Calculations on orthorhombic In7NP3As3 (Imm2) (+0.75% (001) biaxial strain) with SevenNet-l3i5+D3(BJ) (machine-learned potential) yield a V/N of 25.1 Å³ per atom. With PET-OMat-S+D3(BJ) (machine-learned potential), we obtain for rhombohedral Sb2SeTe2 (R3m) (under uniaxial strain of +1% in the [11-20] direction) a V/N of 30.0 Å³ per atom. Measurements on unstrained Sb2SeTe2 (R-3m) find a volume of 30.32 Å³/atom (302 K, diffraction). Calculations on rhombohedral K3CO3F (R-3c) (+1% (10-10) biaxial strain) with MACE-MPA-0 (machine-learned potential) yield a V/N of 17.3 Å³ per atom. Measurements on unstrained K3CO3F (R-3c) find a volume of 16.27 Å³/atom (diffraction). With WC, we obtain for orthorhombic ordered ZnS0.6Se0.2Te0.2 (Imm2) a V/N of 21.3 Å³ per atom. With GFN1-xTB (tight binding), we obtain for Nb4S3Se5 (P3m1) (+3% biaxial strain in the (0001) plane) a V/N of 17.5 Å³ per atom. With EAM (force field), we obtain for TiCu (R-3m) (remark: doubtful: it relaxed to a cell whose proportions differ from the given one's by over 8%) a V/N of 15.0 Å³ per atom. When TiCu (P4/mmm) is measured, the volume is 14.08 Å³/atom (diffraction). With GFN1-xTB (tight binding), we obtain for monoclinic ordered Ge0.75Si0.25 (Cm) a V/N of 23.7 Å³ per atom. With DFT (PBE), we obtain for monoclinic ordered TiSi0.75Ge0.25 (P2/m) (+1% (001) biaxial strain) a V/N of 15.3 Å³ per atom. Calculations on tetragonal In2NAs (P-4m2) (pressure: 4 GPa) with RPBE yield a V/N of 21.7 Å³ per atom. Calculations on monoclinic ordered Cd0.5Zn0.5Se0.75Te0.25 (Cm) (-1.5% (001) biaxial strain) with DFT (r2SCAN) yield a V/N of 26.7 Å³ per atom. With PET-OMat-S (machine-learned potential), we obtain for α-manganese telluride (under uniaxial strain of -1.5% in the [0001] direction) (remark: doubtful: it relaxed to a cell whose proportions differ from the given one's by over 8%) a V/N of 23.1 Å³ per atom. In the lab, unstrained MnTe (P63/mmc) shows a volume of 25.20 Å³/atom (diffraction). Calculations on monoclinic ordered Ge0.75Si0.25O2 (C2) with PET-OMat-S (machine-learned potential) yield a V/N of 15.5 Å³ per atom. With PET-OMAD-S (machine-learned potential), we obtain for MgTiO3 (P4mm) (at 5 GPa) a V/N of 11.5 Å³ per atom. When MgTiO3 (R-3) at ambient pressure is measured, the volume is 10.25 Å³/atom (diffraction). With DFT (PBEsol), we obtain for monoclinic BaBiO3 (C2/m) (+1% biaxial strain in the (001) plane) a V/N of 16.6 Å³ per atom. Measurements on unstrained BaBiO3 (C2/m) find a volume of 16.35 Å³/atom (diffraction). Calculations on Sn4C3Ge (R3m) (+2.4% biaxial strain in the (0001) plane) with r2SCAN+rVV10 yield a V/N of 19.4 Å³ per atom. With DFT (PBEsol), we obtain for tetragonal YPt2InP (P4/nmm) (pressure: 5 GPa) a V/N of 18.5 Å³ per atom.